Ag2FeGeS4 (space group I-4)
functional: r2SCAN
Curie Weiss temperature: -47 K

C8H6N6NiZn (space group C2/c)
functional: r2SCAN+rVV10
energy above hull: 272 meV/atom
cohesive energy: 4.96 eV/atom
density: 1.81 g/cm³

La6Si7Br3 (space group Pmmn)
functional: r2SCAN
mean Bader charge (La): 1.50 e
mean Bader charge (Si): -0.95 e
mean Bader charge (Br): -0.78 e

Y4Ni2InSi4 (space group C2/m)
functional: r2SCAN
reflectance (450 nm): 47 %
reflectance (550 nm): 51 %
reflectance (633 nm): 52 %
reflectance (650 nm): 52 %

Ba2Pt6GaSn (space group C2/m)
functional: r2SCAN
states at the Fermi level: 0.32 per eV per atom

Ba3Pd4Sn2 (space group C2/m)
functional: r2SCAN
states at the Fermi level: 0.57 per eV per atom

LiAgPuBr6 (space group P-31c)
functional: r2SCAN+U
band centre from the valence band top (filled shells, Br 4p): -1.89 eV

IrSe2F (space group P3m1)
functional: r2SCAN+rVV10
theoretical least direct gap with spin-orbit coupling: 1.74 eV

Ni6CuGa3 (space group P21/m)
functional: r2SCAN
plasma frequency: 3.98 eV
rms Fermi velocity: 3.67 ×10⁵ m/s
resistivity times mean free path: 12.0 ×10⁻¹⁶ Ω m²
lowest plasma frequency: 3.31 eV
highest plasma frequency: 4.63 eV
resistivity times mean free path along best axis: 8.67 ×10⁻¹⁶ Ω m²

UCuPO (space group P4/nmm)
functional: r2SCAN
electron density of states mass: 2.7 m_e
effective density of conduction states at 300 K: 1.1e+20 per cm³
distance to the next conduction band of its spin: 0.00 eV
hole mass: 1.9 m_e
hole density of states mass: 3.3 m_e
effective density of valence states at 300 K: 1.5e+20 per cm³

strontium germanate (space group R-3)
functional: r2SCAN
electron density of states mass: 0.40 m_e
effective density of conduction states at 300 K: 6.3e+18 per cm³
distance to the next conduction band: 2.48 eV
hole mass: 3.0 m_e
hole density of states mass: 12 m_e
effective density of valence states at 300 K: 1.1e+21 per cm³

Hf4CuSi (space group P4/mcc)
functional: r2SCAN
interband ε2 (0.5 eV): 78
interband ε2 (0.75 eV): 57
interband ε2 (1 eV): 41
interband ε2 (1.25 eV): 27
interband ε2 (1.5 eV): 20
interband ε2 (2 eV): 19

VCr2Mn (space group I4/mmm)
functional: r2SCAN
wavelength (dip in reflectance): 400 nm
reflectance (dip in reflectance): 51 %

Mg6AlSn (space group P4/mmm)
functional: r2SCAN
absorption of a small sphere in water (400 to 700 nm): 7.5 μm²/μm³
absorption of a small sphere in water (700 to 1350 nm): 2.8 μm²/μm³

NaSb3O4Br2 (space group Amm2)
functional: r2SCAN
theoretical least direct gap: 2.94 eV
theoretical band gap with spin-orbit coupling: 1.90 eV

BaCo4As12 (space group Im-3)
functional: r2SCAN
elastic constant (C11): 240 GPa
elastic constant (C12): 46.8 GPa
elastic constant (C44): 71.5 GPa

K5Nb(CN)8 (space group I-4)
functional: r2SCAN
volume: 17.5 Å³ per atom
expt.: volume = 17.67 Å³/atom (diffraction)

SrNiSn2 (space group Pnma), 119Sn Mössbauer effect
functional: r2SCAN
mean isomer shift against CaSnO3 or SnO2: 1.98 mm/s

Ca3Co2O7 (space group Cmc21)
functional: r2SCAN+U
nearest neighbours (Co–O): 1.86 Å
nearest neighbours (Ca–O): 2.24 Å

Ba2Ag2S3 (space group C2/m)
functional: r2SCAN+rVV10
field gradient Vzz (Ag): 7.95 ×10²¹ V/m²
field gradient's asymmetry (Ag): 0.12
field gradient Vzz (Ba): 7.96 ×10²¹ V/m²
field gradient's asymmetry (Ba): 0.06
quadrupole coupling size (Ba): 45.4 MHz
highest NQR line (Ba): 22.7 MHz

Ca5Ni2As (space group I4/mcm)
functional: r2SCAN
colour CIELAB (L*): 69
colour CIELAB (a*): 0.00
colour CIELAB (b*): 3
colour CIELAB (C*): 3

WRhPt2 (space group Pmmn)
functional: r2SCAN
elastic constant (C11): 519 GPa
elastic constant (C12): 199 GPa
elastic constant (C13): 218 GPa
elastic constant (C22): 510 GPa
elastic constant (C23): 208 GPa
elastic constant (C33): 483 GPa

Ca6CuAg5 (space group Cmmm)
functional: r2SCAN
field gradient Vzz (Cu): 0.24 ×10²¹ V/m²
field gradient's asymmetry (Cu): 0.05
quadrupole coupling size (Cu): 1.25 MHz
highest NQR line (Cu): 0.626 MHz

RbGaCr2O8 (space group C2/m)
functional: r2SCAN
electron density of states mass: 7.0 m_e
effective density of conduction states at 300 K: 4.6e+20 per cm³
distance to the next conduction band: 0.24 eV
hole mass: 3.3 m_e
hole density of states mass: 5.1 m_e
effective density of valence states at 300 K: 2.9e+20 per cm³